Computed values

Compound, Symmetry, System, experimental value, Theory, Remark, Result
Ca1 Cu5, P6/mmm, (0001) in-plane biaxial strain of +1.5%, -, DFT (LDA), -, calculated band gap 0.00 eV
Mo2CoNiP2, P-62m, +1.5% shear strain between [0001] and [1-100], -, DFT (PBE), -, energy relative to the unstrained cell 1.066 meV/atom; shear stress 1.842 GPa
Ti2SiGe, Pmmm, -, -, DFT (r2SCAN), -, energy of formation -0.49 eV per atom
Zn4HfGeSi2N8, P1, -, -, DFT (PBE), -, density 6.074 g/cm³; mean distance to the nearest neighbour 1.867 Å; lattice constant a 5.213 Å; lattice constant b 5.503 Å; lattice constant c 6.489 Å; mean distance from the Hf site to its 4 nearest neighbours 2.039 Å
In1 O6 Pb2 V1, P4/mmm, -, -, AM05, doubtful: it includes the strain energy of another functional's geometry, energy of formation -1.48 eV per atom
θ-aluminum oxide, -, (001) in-plane biaxial strain of +4.5%, -, DFT (PBE), doubtful, hole mass (harmonic mean over directions) 1.354 m_e; energy relative to the unstrained cell 45.49 meV/atom
WC-type molybdenum mononitride, -, "ε_[1-100] = +1%, uniaxial", -, DFT (PBEsol), -, "density of states within about 0.2 eV of the Fermi level 0.537 states/eV per atom; mean Fermi velocity 6.329 10⁵ m/s; energy relative to the unstrained cell 1.649 meV/atom; uniaxial stress, positive in tension 5.376 GPa"
Se, Pm-3m, -, -, PBE+D3(BJ), doubtful, energy relative to the C2/m structure 2.58 meV/atom
rock-salt ZnO, Fm-3m, -, density 6.91 g/cm³ (rock salt), DFT (PBEsol), doubtful, density 6.963 g/cm³; mean distance to the nearest neighbour 2.133 Å; mean distance from the Zn site to its 6 nearest neighbours 2.133 Å
monoclinic hafnia, -, -, "formation enthalpy -1144.7 kJ/mol (monoclinic, 298 K)", DFT (LDA), doubtful: it includes the strain energy of another functional's geometry, energy of formation -3.98 eV per atom
Co1 Li1 O4 Pb1, Imma, -, -, PBE+U, -, volume 12.1 Å³ per atom
trigonal tellurium, P3121, under 3 GPa pressure, Te (P3121) at ambient pressure: volume 33.94 Å³/atom (diffraction), PBE+D3(BJ), -, volume 29.7 Å³ per atom